Within PBE, BeHgZn2Se2Te2 (space group Pmm2) is found to have an effective mass of electrons of 0.08 mₑ. Within r2SCAN, a neutral As vacancy (site 2 of 5) in Ga3Al3As5Sb (space group P3m1) (48-atom cell) is found to have a mean outward relaxation of the nearest neighbours around the defect of -0.198 Å and a maximum host-atom displacement of 0.482 Å. Within r2SCAN, a substitutional Sb impurity at the Si site (SbSi) in LaRuSi (space group P4/nmm) (1 out of 8) is found to have an electronic density of states near the Fermi level (within about 0.4 eV) of 0.627 states/eV per atom. the 4H-SiC(10-10) surface (8.0 Å layer with hydrogen surface passivation) was studied in LDA (remark: doubtful: it includes the strain energy of another functional's geometry), where its surface formation energy with respect to the bulk and H2 molecules equals -0.296 J/m^2. Within HSEsol, an ultrathin sheet of InSbSTe2 (space group R3m) (1L nanosheet) is found to have a calculated E_gap of 0.55 eV. Within MACE-MPA-0 (machine-learned potential), CdHg2S3 (space group P3m1) is found to have a mean atomic volume of 26.9 Å^3/atom. A substitutional N impurity at the C site (NC) (next to 3 Si and 1 Sn) in GeSi3C3Sn (space group P3m1) (8.33% N-doped) was studied in LDA, where its electronic density of states near the Fermi level (within about 0.4 eV) equals 0.180 states/eV per atom. Within PBE0, GaLuIn2O6 (space group R3) is found to have a calculated E_gap of 4.52 eV. Within LDA, Ti6CN5 (space group P-1) is found to have an electronic density of states near the Fermi level (within about 0.4 eV) of 0.388 states/eV per atom. Within LAK, WMoS2Se2 (space group P-6m2) is found to have a calculated maximum bandgap in the neighbourhood of the Fermi energy of 1.022 eV and a calculated occupied-unoccupied gap of 1.022 eV. In the lab, WMoS2Se2 (alloy, P63/mmc) shows an optical gap of 1.74 eV (nanostructure, UV-Vis absorbance). Within PBEsol, a neutral Si antisite on the Pt site (SiPt) in HfPtSi2 (space group Pmn21) (32-atom supercell) is found to have a mean outward relaxation of the nearest neighbours around the defect of 0.058 Å and a maximum host-atom displacement of 0.209 Å. Within PBEsol, Ga2Al3 (space group C2/m) (remark: doubtful: it includes the strain energy of another functional's geometry) is found to have a formation energy of 0.02 eV per atom. Within PBEsol, a substitutional In impurity at the Zn site (InZn) in cubic ZnS (1 out of 16) is found to have a total spin moment per cell of 0.923 Bohr magnetons and a max. atomic spin moment m_s of 0.226 Bohr magnetons. Within PBE+D3(BJ), an ultrathin sheet of HfSeTe (space group P3m1) (3 monolayers) (remark: doubtful) is found to have a work function φ of 4.74 eV. Within PBE, Cs4PF (space group Pmn21) (remark: doubtful) is found to have an electronic density of states near the Fermi level (within about 0.4 eV) of 0.330 states/eV per atom. Within PBE, a substitutional Sn impurity at the Al site (SnAl) in CaF2-type PtAl2 (1 out of 16) (remark: doubtful: it includes the strain energy of another functional's geometry) is found to have an energy of substitution of 0.91 eV. A neutral interstitial N atom (N(i)) in pyrite-type PtSb2 (space group Pa-3) (Sb-rich environment, 24 atoms per supercell) was studied in r2SCAN, where its formation energy equals 3.73 eV. the Ga4AlN3P2(11-20) surface (space group R3m) (5.1 Å slab) was studied in LDA (remark: doubtful: it includes the strain energy of another functional's geometry), where its surface energy per unit area equals 1.05 J/m^2. An ultrathin sheet of Bi2Te2Se (space group R3m) (2 monolayers) was studied in PBE+D3(BJ), where its cleavage energy E_cl equals 0.48 J/m^2. the Ni2GeSi(010) surface (space group Pmn21) (5.3 Å slab) was studied in LDA, where its work function φ equals 4.69 eV. In substituting for Li in Li2Sn5 (space group P4/mbm) (1 in 8) was studied in PBEsol, where its a equals 10.31 Å, its unit cell dimension c equals 3.093 Å, its average distance from the dopant site to its 12 nearest neighbors equals 3.197 Å and its change in average atomic volume equals 2.290 %. Within PBE, a substitutional Sr impurity at the K site (SrK) in bütschliite K2CaC2O6 (1 out of 8) is found to have an a of 5.434 Å, a unit cell dimension c of 18.89 Å, an average distance from the dopant site to its 12 nearest neighbors of 2.832 Å and a change in average atomic volume of 1.884 %. Within PW91, a (001) film of Fe2Co (about 12 Å thick ({110} on the underlying cubic axes)) is found to have an electronic density of states near the Fermi level (within about 0.2 eV) of 0.794 states/eV per atom, a DOS spin polarization near E_F of -51.56 % and a max. atomic spin moment m_s of 2.704 Bohr magnetons. Within PBEsol, the fluorite-type AuAl2(110) surface (10.7 Å slab) is found to have a calculated E_gap of 0.00 eV. When bulk AuAl2 (Fm-3m) is measured, the band gap is 0 eV (a metal, no gap).